Calculated properties

At the HSE06@PBE level, CdTeMoO6 in #113 shows a computed band gap of 4.54 eV. In the lab, CdTeMoO6 (P-421m) shows a band gap of 3.59 eV (tetragonal).

At the DFT (r2SCAN) level, AlGa3P4 in #215 shows a computed band gap of 1.88 eV.

At the DFT (r2SCAN) level, the (11-20) surface of wurtzite SiGe in P63mc (11.9 Å film, hydrogen-capped) shows a computed band gap of 1.43 eV. As measured, Si0.5Ge0.5 (alloy, amorphous) has an optical gap of 1.45 eV (film, hydrogenated a-Si,Ge:H, about 50 at.% Ge, glow discharge, Tauc plot).

At the DFT (PBEsol) level, the (100) facet of RuSe2 in #58 (12.3 Å slab) shows a computed band gap of 0.00 eV. In experiments on bulk RuSe2 (Pa-3), the optical gap is 1.0 eV (300 K, direct).

According to DFT (r2SCAN), Al2NP in R3m has a computed band gap of 0.00 eV.

According to DFT (r2SCAN), a thin (010)-oriented layer of TaMo (~14 Å slab cut parallel to the {110} planes of the cubic parent structure) has a computed band gap of 0.00 eV.

At the DFT (PBEsol) level, the (11-20) facet of PbSnSb2 in #160 (8.3 Å slab) shows a computed band gap of 0.00 eV.

At the PBE0@PBE level, the (11-20) facet of LaLuO3 in #156 (7.5 Å slab) shows a computed band gap of 5.08 eV. Measurements on LaLuO3 (Pnma) find an optical gap of 5.6 eV (at an unstated temperature, on a single crystal).

At the DFT (PBEsol) level, the (001) facet of VO2(R) (6.8 Å slab) shows a computed band gap of 0.00 eV. As measured, bulk VO2 (monoclinic M) has a band gap of 0.7 eV (approximate, insulating low-temperature phase).

According to DFT (PBEsol), the (100) facet of PtNiGeSi in #31 (3.5 Å slab) has a computed band gap of 0.00 eV.

At the DFT (PBEsol) level, Fe3Cu in Pm-3m shows a computed band gap of 0.00 eV.

According to HSE06@PBE, the (100) facet of Na5Cl3I2 in #12 (6.1 Å slab) has a computed band gap of 4.04 eV.